{"formula": "NaAg2", "sg": "Fd-3m", "xc": "DFT (PBE)", "density [g/cm³]": 6.15, "energy above competing phases [meV/atom]": -78, "cohesive energy [eV/atom]": 2.15, "states at Fermi level [per eV per atom]": 0.29}
{"formula": "hexagonal Ag2Se (silver selenide)", "sg": "#194", "experiment": "Ag2Se (P212121): density 8 g/cm³, cohesive energy 2.91 eV per atom (heats of formation)", "xc": "DFT (PBE)", "density [g/cm³]": 1.97, "energy above competing phases [meV/atom]": 150, "cohesive energy [eV/atom]": 2.50}
{"formula": "orthorhombic CsCaCl3 (cesium calcium chloride)", "sg": "#63", "xc": "HSE06 hybrid DFT", "calculated band gap [eV]": 6.59}
{"formula": "orthorhombic ordered TlBr0.25Cl0.75", "sg": "#47", "xc": "r²SCAN+rVV10", "volume [Å³ per atom]": 28.2}
{"formula": "monoclinic Na11Pt2Au7", "sg": "#12", "xc": "r2SCAN meta-GGA", "volume [Å³ per atom]": 20.8}
{"formula": "hexagonal GdMgIn", "sg": "#194", "xc": "r2SCAN meta-GGA", "density [g/cm³]": 6.44, "energy above competing phases [meV/atom]": 19, "cohesive energy [eV/atom]": 3.18, "states at Fermi level [per eV per atom]": 0.49}
{"formula": "cubic TmAg2In", "sg": "#225", "xc": "DFT (PBE)", "bulk modulus [GPa]": 80}
{"formula": "YCu", "sg": "Pm-3m", "case": "(111) surface", "xc": "r2SCAN meta-GGA", "surface energy [J/m²]": 1.29}
{"formula": "Li3B2Cl9", "sg": "C2", "xc": "r²SCAN+rVV10", "volume [Å³ per atom]": 21.0}
{"formula": "triclinic Ba4Fe5O11", "sg": "#1", "xc": "r²SCAN+U", "density [g/cm³]": 5.24}
{"formula": "GaAsO3", "sg": "P6322", "xc": "HSE06 hybrid DFT", "calculated least direct gap [eV]": 5.03}
{"formula": "monoclinic Rb3FeO3", "sg": "#11", "xc": "r2SCAN meta-GGA", "density [g/cm³]": 3.73, "energy above competing phases [meV/atom]": 63, "cohesive energy [eV/atom]": 3.71}
{"formula": "rhombohedral NdPt2Al", "sg": "#166", "xc": "DFT (PBE)", "formation energy [eV per atom]": -1.10}
{"formula": "hexagonal CsSbF6 (cesium hexafluoroantimonate)", "sg": "#186", "experiment": "CsSbF6 (R-3): volume 18.62 Å³/atom (diffraction)", "xc": "DFT (PBE)", "volume [Å³ per atom]": 38.0}
{"formula": "orthorhombic La2Lu2IrAu3", "sg": "#25", "case": "spin polarization neglected", "xc": "r2SCAN meta-GGA", "bulk modulus [GPa]": 85}
{"formula": "hexagonal YRhB", "sg": "#187", "xc": "r2SCAN meta-GGA", "formation energy [eV per atom]": -0.64}
{"formula": "monoclinic Mg2Mn2CrO8", "sg": "#8", "xc": "r²SCAN+U", "density [g/cm³]": 4.01, "energy above competing phases [meV/atom]": 81}
{"formula": "trigonal K2SnTeO6", "sg": "#163", "xc": "r²SCAN+rVV10", "calculated least direct gap [eV]": 3.46}
{"formula": "cubic NaLiMgSn", "sg": "#216", "xc": "r2SCAN meta-GGA", "formation energy [eV per atom]": -0.33}
{"formula": "B2 terbium monotelluride", "xc": "DFT (PBE)", "remark": "4f moments left out", "net magnetic moment [μB per atom]": 0.25}
{"formula": "hexagonal VMoN2", "sg": "#194", "xc": "DFT (PBE)", "shear modulus [GPa]": 258.2, "Young's modulus [GPa]": 619}
{"formula": "SiSBr2", "sg": "P21/c", "xc": "HSE06 hybrid DFT", "calculated band gap [eV]": 5.08}
{"formula": "Co2P", "sg": "Pnma", "xc": "r2SCAN meta-GGA", "largest atomic moment [μB]": 1.23, "magnetisation [T]": 0.00, "size of the spin polarisation at Fermi level [%]": 0.0}
{"formula": "BaCaSe2", "sg": "R-3m", "xc": "r²SCAN+rVV10", "remark": "the crystal is unstable", "energy to give off solid Se [eV per Se atom]": 4.51}